Calculated properties

In the lab, unstrained Ti (P63/mmc) shows a volume of 17.64 Å³/atom (diffraction). Calculations on Ti in P6/mmm (-0.8% biaxial strain in the (11-20) plane) with MACE-MPA-0 (machine-learned potential) yield a volume per atom of 17 Å3/atom.